formula & space group & theory & remark & result & experiment \\
\hline
Sr$_{3}$Sc$_{2}$O$_{5}$Br$_{2}$ & I4/mmm & HSE06+D3 & - & calculated min. direct gap 6.04 eV; density ρ 4.86 g cm⁻³; formation energy ΔE$_{cp}$ relative to the most competing phases 6 meV/atom & - \\
ZnSc$_{2}$S$_{4}$ & Fd$\bar{3}$m & HSEsol & - & calculated min. direct gap 1.43 eV; density ρ 3.34 g cm⁻³; formation energy ΔE$_{cp}$ relative to the most competing phases 2 meV/atom & optical gap 2.1 eV (spinel, optical absorption) \\
KNaTiO$_{3}$ & C2/c & HSE06 hybrid DFT & - & calculated min. direct gap 5.48 eV & - \\
Mg$_{2}$ZnTe$_{3}$ & Cmc2$_{1}$ & HSE06 hybrid DFT & - & calculated min. direct gap 2.95 eV; calculated band gap including spin-orbit coupling 2.66 eV; density ρ 4.28 g cm⁻³; formation energy ΔE$_{cp}$ relative to the most competing phases 10 meV/atom & - \\
ZrSnSe$_{4}$ & Imm2 & HSE06 hybrid DFT & - & calculated min. direct gap 1.25 eV & - \\
ZnGa$_{2}$GeN$_{4}$ & I$\bar{4}$2m & HSE06 hybrid DFT & - & calculated min. direct gap 3.04 eV & ZnGa2GeN4 (alloy, P63mc): band gap 3.02 eV \\
KNaSmTaO$_{5}$ & P4/nmm & HSE06 hybrid DFT & 4f levels left out & calculated min. direct gap 5.08 eV & - \\
Cu$_{4}$HfTe$_{4}$ & I$\bar{4}$2m & HSE06 hybrid DFT & - & calculated min. direct gap 2.29 eV & - \\
BaCdGa4O8 & Imm2 & r2SCANh & - & calculated min. direct gap 3.93 eV; calculated band gap including spin-orbit coupling 3.89 eV; density ρ 5.73 g cm⁻³; formation energy ΔE$_{cp}$ relative to the most competing phases 22 meV/atom & - \\
Zn$_{2}$AuF$_{5}$ & C2/c & r2SCAN0 & - & calculated min. direct gap 4.24 eV; density ρ 6.64 g cm⁻³; formation energy ΔE$_{cp}$ relative to the most competing phases 124 meV/atom & - \\
LiAsF$_{6}$ (lithium hexafluoroarsenate(V)) & R$\bar{3}$ & HSE06 hybrid DFT & - & calculated min. direct gap 8.46 eV & - \\
CdZn2Te3 & Imm2 & HSEsol & - & calculated min. direct gap 1.90 eV; calculated band gap including spin-orbit coupling 1.60 eV; density ρ 5.81 g cm⁻³; formation energy ΔE$_{cp}$ relative to the most competing phases 5 meV/atom & - \\